NpO2 (Fm-3m): theory against experiment

Bulk modulus
- expt.: 200 GPa (fluorite, high-pressure X-ray diffraction)
- calculated, DFT-r2SCAN: 212 GPa
- calculated, DFT-PBEsol: 221.1 GPa
- calculated, PET-OMat-S (machine-learned potential): 177.2 GPa

Lattice thermal conductivity at 300 K
- expt.: 6.2 W/(m K) (thermal conductivity, 298 K)
- calculated, Slack's formula on r²SCAN's elastic constants: 8.8 W/(m K)

Density
- expt.: 11.1 g/cm³ (fluorite)
- expt.: 11.11 g/cm³ (cubic)
- expt.: 11.14 g/cm³ (fluorite, crystalline density)
- expt.: 11138 kg/m³, or 11.138 g/cm³ (298 K)
- calculated, DFT-PBEsol: 11.83 g/cm³
- calculated, r²SCAN+U: 11.11 g/cm³
- calculated, DFT-HSE06: 11.27 g/cm³
- calculated, DFT-r2SCAN: 11.17 g/cm³